Computed values

| crystal | symmetry | system | expt. | method | remark | result |
|---|---|---|---|---|---|---|
| Mg3CdZn4O8 | Pm | at 12 GPa | - | PBE | - | cell volume per atom 11.8 Å³/atom |
| monoclinic HfCu3O4 | #10 | at a pressure of 1.5 GPa | - | PBEsol | - | net magnetization 0.12 μB/atom |
| gallium nitride | - | - | volume 11.52 Å³/atom (diffraction) | r2SCAN+D4 | - | cell volume per atom 11.3 Å³/atom |
| rutile VO2 | P42/mnm | - | formation enthalpy -713 kJ/mol (tetragonal) | LAK | doubtful: it includes the strain energy of another functional's geometry | formation energy from the elements -2.74 eV atom⁻¹ |
| monoclinic Co2Ni2PtSi3 | #6 | - | - | RPBE | - | net magnetization 0.19 μB/atom |
| ZrSiC2 | P3m1 | - | - | PBE | - | cell volume per atom 13.4 Å³/atom |
| trigonal In3P2As | #156 | - | - | revTPSS | - | cell volume per atom 26.8 Å³/atom |
| monoclinic Mg3CdZn2S6 | #6 | - | - | r2SCAN | - | reciprocal of the direction-averaged inverse hole effective mass 0.634 m0 |
| monoclinic Sr2Pd2In | #15 | uniaxial [001] strain of +1.6% | unstrained Sr2Pd2In (C2/c): volume 25.54 Å³/atom (diffraction) | PBE | - | cell volume per atom 26.5 Å³/atom |
| In3Te2S | P-3m1 | +1.5% biaxial strain in the (0001) plane | - | r2SCAN | - | relative change in the (0001) interplanar spacing -1.817 % |
| RbCuScN2 | P-4m2 | - | - | PBE | - | cell volume per atom 19.2 Å³/atom |
| tetradymite-type Sb2SeTe2 | R-3m | +0.8% biaxial strain in the (0001) plane | unstrained Sb2SeTe2 (R-3m): band gap 0.34 eV (296 K, optical transmission) | PBE+D3(BJ)+SOC | - | theoretical band gap Eg 0.16 eV |
| HfZrO4 | P-4m2 | at 20 GPa | - | PBE | - | Voigt–Reuss–Hill shear modulus 109.5 GPa; E_Hill 290.1 GPa; elastic constant C11 473.1 GPa; elastic constant C12 298.8 GPa; elastic constant C13 125.5 GPa |
| rhombohedral Al2SeS | #160 | - | - | PBE+D3 | - | cell volume per atom 23.5 Å³/atom |
| tetragonal YInN2 | #123 | - | - | LDA | doubtful | DOS near EF (about ±0.2 eV) 0.033 states/eV per atom |
| SnTe2 | Fd-3m | - | - | PBEsol | - | DOS near EF (about ±0.4 eV) 0.649 states/eV per atom |